First-principles data

With rev-vdW-DF2, we obtain for SnVS<sub>2</sub>Se<sub>2</sub> (Pm) a volume of 21.9 Å³ per atom.

With MACE-MPA-0 (machine-learned potential), we obtain for YbPdAs (P-62m) (at 4 GPa) a volume of 18.5 Å³ per atom.

With DFT (PBEsol), we obtain for La4CoNi3O10 (P-1) a volume of 12.1 Å³ per atom.

Calculations on Cu<sub>5</sub>HgPt<sub>4</sub> (P4/mmm) with DFT (PBEsol) yield a volume of 13.7 Å³ per atom.

With r2SCAN meta-GGA, we obtain for BaMgYTaO6 (F-43m) a volume of 12.7 Å³ per atom.

With r2SCAN meta-GGA, we obtain for HfPd9Si2 (P4/mmm) a volume of 14.7 Å³ per atom.

Calculations on L12 Pd<sub>3</sub>Fe (Pm-3m) (FM ordering) with DFT (PBEsol) yield a volume of 14.0 Å³ per atom.

Calculations on ZrTa2Se4Te2 (P3m1) with r2SCAN+rVV10 yield a volume of 24.9 Å³ per atom.

Experiment gives InAu3 (Pmmn) a volume of 17.98 Å³/atom (diffraction). With BEEF-vdW, we obtain for InAu<sub>3</sub> (Pmmn) a volume of 19.7 Å³ per atom.

Calculations on ScBr<sub>2</sub>I (C2/m) (biaxially strained by +1.2% in the (001) plane) with PET-MAD-S 1.6+D3(BJ) (machine-learned potential) yield a volume of 33.8 Å³ per atom.

Calculations on CuSnO2 (C2/m) (-1.5% biaxial strain in the (010) plane) with r2SCAN+D3(BJ) yield a volume of 16.1 Å³ per atom.

With HSE06 hybrid DFT, we obtain for TlNbHf<sub>2</sub> (Cmcm) a volume of 20.9 Å³ per atom.

With SG4, we obtain for ZnCd<sub>3</sub>S<sub>3</sub>Te (P3m1) (under 4 GPa) a volume of 23.9 Å³ per atom.

Calculations on pyrite-type PtO<sub>2</sub> (biaxially strained by -1.2% in the (111) plane) with DFT (PBEsol) yield a volume of 9.7 Å³ per atom.

Calculations on K3SbO4 (P-43n) (-1.5% biaxial strain in the (001) plane) with r2SCAN meta-GGA yield a volume of 20.1 Å³ per atom.

Calculations on LaBa<sub>2</sub>SbO<sub>6</sub> (R-3) (biaxially strained by -1% in the (0001) plane) with DFT (PBEsol) yield a volume of 15.8 Å³ per atom.